First-principles data

rhombohedral O₈PbRb₂Se₂ (space group No. 166) was studied in revTPSS, where its CBM effective mass equals 0.60 mₑ.

Pb3Zn3SeTe5 (space group Cm) was studied in HSE06 hybrid DFT, where its calculated Eg equals 0.7 eV.

Within SCAN+rVV10, tetragonal AgFeGa₂Rh₄ (space group No. 123) (remark: doubtful: it includes the strain energy of another functional's geometry) is found to have a formation enthalpy of -0.4 eV per atom.

tetragonal Cd₆LaSc (space group No. 123) (biaxial ε∥ = -0.8%, (001) plane) was studied in r2SCAN meta-GGA, where its lattice constant a equals 4.983 angstrom, its c equals 7.370 angstrom, its mass per unit volume equals 7.787 g/cm³, its avg. NN distance rNN equals 3.054 angstrom, its smallest first-neighbour distance of lanthanum equals 3.196 angstrom and its distance from La to its farthest first-shell neighbor equals 3.685 angstrom.

tetragonal Au₃CuLa₂Sn₄ (space group No. 115) (biaxial ε∥ = -0.8%, (110) plane) was studied in DFT (PBEsol), where its cell volume per atom equals 23 A^3/atom.

Within OFR2, MoSn2S4Se2 (space group C2/m) (+2% biaxial strain in the (001) plane) is found to have a magnetization M of 0.2 μ_B/atom.

triclinic C₄H₈N₁₀O₈ (space group No. 2) (at 3 GPa) was studied in PBEsol+D3(BJ), where its calculated Eg equals 2.5 eV.

Within PET-MAD-S 1.6 (machine-learned potential), trigonal Cd₂S₂SeZn (space group No. 156) is found to have a lowest q = 0 optical phonon frequency ν_opt (minus sign if imaginary) of 34.43 cm-1.

tetragonal Ag₇Au₂ (space group No. 139) was studied in EAM (force field), where its B0 equals 110 GPa.

Within DFT (PBEsol), Mg2Y3Sn (space group P-3m1) (remark: without LO-TO splitting) is found to have a highest Γ-point phonon frequency of 236 cm-1.

Sb4Ta2O11 (space group P-1) was studied in r2SCAN meta-GGA, where its formation enthalpy equals -2.1 eV per atom.

monoclinic Ru₇Sn₃ (space group No. 12) was studied in HSE06 hybrid DFT, where its calculated Eg equals 0.0 eV.

Measurements on CaZrO3 (orthorhombic perovskite, Pnma) find a refractive index of 2.05 (at 589 nm, least principal value). Within TASK, tetragonal CaZrO₃ (calcium zirconium trioxide) (space group No. 127) is found to have a photon energy at which the absorption coefficient reaches 10 μm⁻¹ of 5.503 eV, a reflectance at 589 nm of 10.36 %, an optical constant n at 589 nm of 1.949, an extinction coefficient κ (λ = 589 nm) of 0.000, an optical constant n at 193 nm of 2.528 and an extinction coefficient κ (λ = 193 nm) of 0.534.

Within rVV10, monoclinic C₂H₆Zn (space group No. 14) is found to have an average Zn-site bond length (2 nearest neighbors) of 1.952 angstrom.

Experimentally, PuRu (Pm-3m) has a volume of 19.03 Å³/atom (diffraction). Within AM05, cubic PuRu (space group No. 221) (remark: doubtful) is found to have a cell volume per atom of 18 A^3/atom.

Within OFR2, cubic BiNiO₃ (bismuth nickel oxide) (space group No. 221) is found to have a cell volume per atom of 11 A^3/atom.

CuAlSiTe4 (space group I-4) (-2% biaxial strain in the (001) plane) was studied in HSE06 hybrid DFT, where its calculated lowest direct bandgap equals 2.163 eV.

Within DFT-LDA, tetragonal MoSi₂W₂ (space group No. 127) is found to have a formation enthalpy of -0.1 eV per atom.

Within HSE06 hybrid DFT, W2V2STe7 (space group P3m1) (+1% biaxial strain in the (0001) plane) is found to have a magnetization M of 0.2 μ_B/atom.

RaSr2Hg6As6 (space group P-31m) was studied in SCAN (remark: doubtful), where its DOS within ~0.4 eV of EF equals 0.100 states/eV per atom.

HfSnO4 (space group Pmn21) (+3% uniaxial strain along [001]) was studied in DFT-LDA, where its cell volume per atom equals 12 A^3/atom.

Within PBEsol+SOC, Fe6Sc2N (space group P4/mmm) is found to have a DOS within ~0.2 eV of EF of 0.765 states/eV per atom, a largest single-site spin moment (m_max) of 2.001 μB and a largest magnitude of the atomic orbital moment μL of 0.062 μB.

Within WC, hexagonal Fe₃SiW₂ (space group No. 194) (up-up-down spin configuration) is found to have a largest single-site spin moment (m_max) of 0.843 μB and a relative energy ΔE (FM start = 0) of 77.98 meV per Fe atom.

Within SevenNet-0 (machine-learned potential), hexagonal Br₃RbZr (space group No. 194) (remark: without LO-TO splitting) is found to have a highest Γ-point phonon frequency of 186 cm-1.

Within DFT (PBEsol), ZrSe2 (space group Pca21) is found to have a cell volume per atom of 22 A^3/atom.

Co3Ru2Cu2 (space group C2/m) was studied in r2SCAN meta-GGA (remark: doubtful), where its formation enthalpy equals 0.2 eV per atom.

Within MACE-MPA-0 (machine-learned potential), orthorhombic Al₈Cu₂Ni₂RuW₃ (space group No. 69) is found to have a cell volume per atom of 14 A^3/atom.

monoclinic Co₂Ni (space group No. 12) was studied in r2SCAN meta-GGA, where its magnetization M equals 1.5 μ_B/atom.

Within rigid-ion Morse (force field), monoclinic O₇SrTi₃ (space group No. 11) (+1% uniaxial deformation along [100]) is found to have a cell volume per atom of 13 A^3/atom.

Experiment gives unstrained Ba2SiO4 (Pnma) a volume of 15.84 Å³/atom (diffraction). monoclinic Ba₂SiO₄ (dibarium silicate) (space group No. 11) (biaxial ε∥ = -3.6%, (100) plane) was studied in DFT (PBEsol), where its cell volume per atom equals 17 A^3/atom.

Within DFT (PBEsol), orthorhombic Ca₂SnO₄ (dicalcium stannate) (space group No. 55) (biaxial ε∥ = -1.5%, (010) plane) (remark: doubtful) is found to have a mh* (harmonic average over directions) of 3.803 mₑ.

monoclinic STeV (space group No. 10) (alternating spin-up and spin-down (001) planes) was studied in r²SCAN+D3(BJ), where its DOS within ~0.4 eV of EF equals 0.508 states/eV per atom, its largest single-site spin moment (m_max) equals 1.440 μB and its energy difference E − EFM (reference initialized as FM) equals -0.02 meV per V atom.